Computed values

ZrGe3Si2N8 [R-3m], neutral N vacancy (next to 3 Ge and 1 Si), 28-atom cell | GGA-PBEsol | average displacement of first-nearest-neighbor atoms away from the defect site: 0.263 Å | largest host-atom relaxation distance: 1.123 Å
Ga3AlAs4 [P-4m2], Fe substituting for Ga (site 2 of 2), under +1% of biaxial strain in the (001) plane, 1 in 12 | r²SCAN+rVV10 (remark: doubtful: it includes the strain energy of another functional's geometry) | substitutional energy: 1.82 eV
FeSe [P4/nmm], -1.5% biaxial strain in the (001) plane | LDA (remark: doubtful) | density of states within about 0.4 eV of the Fermi energy: 0.825 states/eV per atom
SrKCO3F (11-20) [P-6m2], t_film = 5.2 Å | r²SCAN | calculated band gap: 4.23 eV; vs lab value: bulk SrKCO3F (P-6m2): optical gap = 6.36 eV (single crystal, UV transmission cut-off wavelength)
ordered GaP0.5Sb0.5 (11-20) [P3m1], t_film = 6.2 Å | GGA-PBEsol (remark: doubtful: it includes the strain energy of another functional's geometry) | surface energy: 0.56 J m-2
AgAu6 [C2/m] | PET-OMAD-S (machine-learned potential) | G_VRH: 23.67 GPa | E_Hill: 67.48 GPa
W4Nb (0001) [R-3m], t_film = 9.3 Å | MACE-MPA-0 (machine-learned potential) | surface energy: 3.91 J m-2
ilmenite-type SnMgO3 (11-20) [R-3], t_film = 10.5 Å | r²SCAN+D3(BJ) | calculated lowest direct bandgap: 1.945 eV
ordered Sn0.25Ge0.25Si0.5O2 [P1] | GGA-PBE | conduction-band effective mass: 0.60 m_e
C [Fmmm], free-standing 2D crystal, 4 layers thick | optB88-vdW | cleavage energy Ecl: 0.49 J m-2
AgAu4 [P-1] | GGA-PBEsol | calculated band gap: 0.00 eV
L12 Pd3Co | GGA-PBE | crystallographic density Dx: 10.84 g/cm3 | average nearest-neighbour interatomic distance: 2.736 Å | a-axis lattice constant: 3.869 Å | mean Pd–neighbor distance (12 nearest neighbors): 2.736 Å | mean Co–neighbor distance (12 nearest neighbors): 2.736 Å